{"formula": "NiPd2Ta", "sg": "P4/mmm", "xc": "DFT-PBEsol", "net magnetic moment [μB/atom]": 0.07}
{"formula": "CaOS3Sr3", "sg": "P4/mmm", "xc": "DD-RSH-CAM", "computed band gap [eV]": 4.29}
{"formula": "silver thioaluminate", "sg": "R-3m", "case": "-1% biaxial strain in the (0001) plane", "xc": "WC", "energy relative to the unstrained cell [meV/atom]": 1.673, "mean in-plane stress, positive in tension [GPa]": -1.413}
{"formula": "rubidium dibromoiodate", "sg": "P6_3/mmc", "xc": "HISS", "computed band gap [eV]": 3.58}
{"formula": "Cu2InSb2", "sg": "P-3m1", "xc": "DFT-PBEsol", "resistivity times mean free path, ρλ (in the basal plane) [10⁻¹⁶ Ω m²]": 11.52, "resistivity times mean free path, ρλ (along c) [10⁻¹⁶ Ω m²]": 17.13, "Poisson's ratio (Hill average)": 0.343, "longitudinal speed of sound in a polycrystal [km/s]": 3.530, "transverse speed of sound in a polycrystal [km/s]": 1.725, "elastic Debye temperature [K]": 207.0}
{"formula": "silver aluminium diselenide", "sg": "P-4m2", "xc": "DFT-r2SCAN", "volume [Å³/atom]": 24.6, "experiment": "AgAlSe2 (I-42d): volume = 23.83 Å³/atom (diffraction)"}
{"formula": "Nb2Pt", "sg": "I4/mcm", "case": "+0.8% biaxial strain in the (001) plane", "xc": "DFT-r2SCAN", "strain normal to the (001) plane [%]": -0.462}
{"formula": "Ca2BiI", "sg": "R-3m", "xc": "PET-MAD-S 1.6 (machine-learned potential)", "volume [Å³/atom]": 35.5}
{"formula": "ScSiTi", "sg": "P4/nmm", "xc": "DFT-r2SCAN", "lattice constant a [Å]": 3.883, "lattice constant c [Å]": 7.211, "density [g/cm³]": 3.694, "mean distance to the nearest neighbour [Å]": 2.729, "mean distance from Si to its 9 nearest neighbours [Å]": 2.764}
{"formula": "K2PtSb2", "sg": "Cmcm", "xc": "DFT-HSE06", "volume [Å³/atom]": 33.5}
{"formula": "AlCu4", "sg": "C2/m", "xc": "DFT-PBEsol", "volume [Å³/atom]": 11.8}
{"formula": "C4Hf2VW", "sg": "Pmmm", "xc": "DFT-PBEsol", "formation energy [eV/atom]": -0.52}
{"formula": "AgAl2CuSe4", "sg": "I-4", "xc": "DFT-PBEsol", "longitudinal speed of sound in a polycrystal [km/s]": 4.457, "transverse speed of sound in a polycrystal [km/s]": 2.163, "elastic Debye temperature [K]": 255.7}
{"formula": "VZn3", "sg": "Fm-3m", "xc": "DFT-PBEsol", "remark": "without LO-TO splitting", "highest zone-center phonon frequency [cm-1]": 238}
{"formula": "ordered Si0.2Ge0.8", "sg": "R3m", "xc": "DFT-PBEsol", "computed smallest direct gap [eV]": 0.372, "experiment": "Si0.2Ge0.8 (hexagonal (lonsdaleite, 2H) random alloy, P63/mmc): band gap = 0.57 eV (nanostructure, 4 K, photoluminescence)"}
{"formula": "MoS2Se2V", "sg": "P-6m2", "xc": "PBEsol+DMFT", "computed band gap [eV]": 0.00}
{"formula": "AlHfIrMg", "sg": "F-43m", "xc": "DFT-PBEsol", "bulk modulus [GPa]": 157}
{"formula": "cinnabar (HgS)", "sg": "P3221", "xc": "r2SCAN+D3(BJ)", "lattice constant c [Å]": 9.556, "density [g/cm³]": 8.000, "mean distance to the nearest neighbour [Å]": 2.388, "shortest distance from S to its first shell of neighbours [Å]": 2.388, "longest distance from S to its first shell of neighbours [Å]": 2.388, "experiment": "c = 9.495 Å (α (cinnabar), X-ray diffraction), density = 8.176 g/cm³ (cinnabar, synthetic)"}
{"formula": "LaPtAl3", "sg": "I4mm", "xc": "DFT-r2SCAN", "phonon-limited resistivity at 300 K [μΩ cm]": 25.8}
{"formula": "RhRu2", "sg": "I4/mmm", "xc": "HISS", "density of states within about 0.2 eV of the Fermi level [states/eV per atom]": 0.651, "mean Fermi velocity [10⁵ m/s]": 7.421}
{"formula": "phosphorus(III) iodide", "sg": "P-1", "xc": "r2SCAN-L", "remark": "doubtful: it includes the strain energy of another functional's geometry", "formation energy [eV/atom]": -0.24, "experiment": "PI3 (P63): formation enthalpy = -0.117 eV/atom (298 K)"}
{"formula": "Na2PSe4Tl", "sg": "I-42m", "xc": "DFT (LDA)", "formation energy [eV/atom]": -0.54}
{"formula": "Ga2MnV", "sg": "F-43m", "xc": "MACE-MPA-0 (machine-learned potential)", "lowest optical phonon at the zone centre (negative if imaginary) [cm⁻¹]": 116.9}
{"formula": "AuSb", "sg": "Fm-3m", "xc": "DFT-PBEsol", "electrons' mean free path at 300 K [nm]": 7.550}